First-principles data

According to DFT-r2SCAN, CuZr2N3 (space group R-3m) has a cell volume per atom of 13.2 Å³/atom.

At the DFT-r2SCAN level, Mn4NiSb4 (space group I4/m, tetragonal) shows a cell volume per atom of 20.6 Å³/atom.

According to DFT-r2SCAN, KHf3TiN5 (space group R3m, rhombohedral) has a cell volume per atom of 12.5 Å³/atom.

According to HSE06+D3, CsLiWS4 (space group I-4) has a cell volume per atom of 26.7 Å³/atom.

According to DFT-r2SCAN, GeO2 (germanium dioxide) (space group Ia-3d, cubic) has a cell volume per atom of 15.8 Å³/atom. As measured, GeO2 (P42/mnm) has a volume of 9.21 Å³/atom (diffraction).

According to HSE06+D3, Pb2UO5 (space group P21/c, monoclinic) has a cell volume per atom of 16.2 Å³/atom.

At the DFT-r2SCAN level, TlPbSbO6 (space group P312, trigonal) shows a cell volume per atom of 13.4 Å³/atom.

According to r²SCAN+rVV10, Ta2WTe (space group P4/nmm, tetragonal) has a cell volume per atom of 20.0 Å³/atom.

At the DFT-r2SCAN level, SmNb3O9 (space group Pna21, orthorhombic) shows a cell volume per atom of 11.8 Å³/atom.

At the DFT-r2SCAN level, PrNdF6 (space group P321, trigonal) shows a cell volume per atom of 13.0 Å³/atom.

According to DFT-r2SCAN, Zr3O3N2 (space group P-1) has a cell volume per atom of 14.4 Å³/atom.

According to r²SCAN+rVV10, Li2CdSnS4 (space group C2, monoclinic) has a cell volume per atom of 23.2 Å³/atom. In experiments on Li2CdSnS4 (Pmn21), the volume is 22.48 Å³/atom (296 K, diffraction).

According to DFT-r2SCAN, Cu4S3 (space group P-3m1, trigonal) has a cell volume per atom of 16.2 Å³/atom.

At the PBE0 level, CsAg2I3 (space group Pnma, orthorhombic) shows a cell volume per atom of 42.9 Å³/atom. When CsAg2I3 (Pnma) is measured, the volume is 39.52 Å³/atom (diffraction).

At the DFT-r2SCAN level, W4Rh (space group P4/mmm, tetragonal) (NSP calculation) shows a cell volume per atom of 15.5 Å³/atom.

At the DFT-r2SCAN level, Ti2Os3Si (space group P-3m1) shows a cell volume per atom of 13.9 Å³/atom.

At the DFT-r2SCAN level, NaBa3CaSiS4 (space group I-4, tetragonal) shows a cell volume per atom of 29.3 Å³/atom.

At the DFT-r2SCAN level, LaB3O6 (lanthanum metaborate) (space group C2/c, monoclinic) shows a cell volume per atom of 10.6 Å³/atom. Measurements on it find a volume of 10.53 Å³/atom (diffraction).

At the r²SCAN+rVV10 level, NiPt2S6 (space group P-31m, trigonal) shows a cell volume per atom of 18.2 Å³/atom.

According to DFT-r2SCAN, Ru3O3F8 (space group C2/c, monoclinic) has a cell volume per atom of 13.9 Å³/atom.

At the DFT-r2SCAN level, LiZnTaO4 (space group Imma, orthorhombic) shows a cell volume per atom of 11.0 Å³/atom.

According to DFT-r2SCAN, Mo4SiB4 (space group P-4m2) has a cell volume per atom of 10.5 Å³/atom.

According to rev-vdW-DF2, As2Te2S (space group R-3m, rhombohedral) has a cell volume per atom of 25.6 Å³/atom.

According to DFT-r2SCAN, MnCoAl2 (space group R-3m, rhombohedral) has a cell volume per atom of 12.4 Å³/atom.

According to DFT-r2SCAN, RbB4CN3 (space group Pmma, orthorhombic) has a cell volume per atom of 14.2 Å³/atom.

At the r²SCAN+rVV10 level, Cr22VReO72 (space group Pm, monoclinic) shows a cell volume per atom of 13.7 Å³/atom.

According to r²SCAN+U, FeTi4Sn3O16 (space group C2/m) has a cell volume per atom of 11.1 Å³/atom.

At the DFT-r2SCAN level, MgSc6C2O6 (space group Fmmm, orthorhombic) shows a cell volume per atom of 11.8 Å³/atom.

At the DFT-PBEsol level, Pd5Hg2Sn (space group P4/mmm, tetragonal) shows a cell volume per atom of 16.3 Å³/atom.

At the DFT-r2SCAN level, TiVC2 (space group P63/mmc, hexagonal) shows a cell volume per atom of 9.5 Å³/atom.

At the r²SCAN+D4 level, Bi2O3 (bismuth oxide) (space group P-1, triclinic) shows a cell volume per atom of 17.3 Å³/atom. Experimentally, Bi2O3 (P-421c) has a volume of 16.91 Å³/atom (diffraction).

According to DFT-r2SCAN, Pd2ThSe2 (space group P-3m1, trigonal) has a cell volume per atom of 22.1 Å³/atom.